Simulation summary

ZnTe in F-43m / GGA-PBEsol / volume 28 Å³ per atom [lab value: volume 28.22 Å³/atom (diffraction)]
Ti3Cr3Al2C4 in P3m1, Nb substituting for Ti (site 3 of 3), 11.1% Nb / GGA-PBE / DOS within ~0.4 eV of E_F 0.629 states/eV per atom / spin polarization near E_F 27.67 % / total spin moment per cell 9.565 Bohr magnetons / max. atomic spin moment m_s 1.501 Bohr magnetons